1. SrZnOSe (space group P6_3mc, No. 186): r²SCAN+rVV10 bulk modulus 66 GPa
2. Fe7Ti5O18 (space group P1, No. 1): r²SCAN+U largest atomic moment 3.94 μB, magnetisation 0.74 T, lead of parallel spins over the best other order -43 meV per magnetic atom
3. Zr8Ge7RuO32 (space group C2): DFT-r2SCAN density 6.07 g/cm³, energy above competing phases 34 meV/atom, cohesive energy 6.26 eV/atom
4. Ti3SnO8 (space group P2, No. 3): DD-RSH-CAM with spin-orbit coupling theoretical excess of the least direct gap over the band gap by DD-RSH-CAM 0.16 eV
5. Cs2PbO2(01-1) slab (space group P-1, No. 2): r²SCAN+rVV10 surface energy 0.26 J/m²
6. CuAl2-type dimolybdenum boride: DFT-r2SCAN bulk modulus 305 GPa [observed: bulk modulus 310 GPa (powder, XRD in a diamond anvil cell to 40 GPa)]
7. Nb2PdSn (space group Immm, No. 71): r²SCAN+rVV10 net moment 0.00 μB per atom
8. AgZr7O16 (space group P1, No. 1): PBE0 (remark: the magnetic order is undecided) largest atomic moment 0.48 μB, magnetisation 0.04 T
9. Dy2Ho2Ir3 (space group R-3m, No. 166): DFT-r2SCAN bulk modulus 114 GPa
10. sodium hexafluorobismuthate (space group R-3, No. 148), start: HSE06: G₀W₀@HSE06 with spin-orbit coupling theoretical band gap 8.20 eV
11. SrMg3Ga2(51-2) slab (space group C2/m, No. 12): DFT-r2SCAN surface energy 0.78 J/m²
12. Na2PbIn2O6 (space group C2/m): HSE06 with spin-orbit coupling theoretical band gap 2.92 eV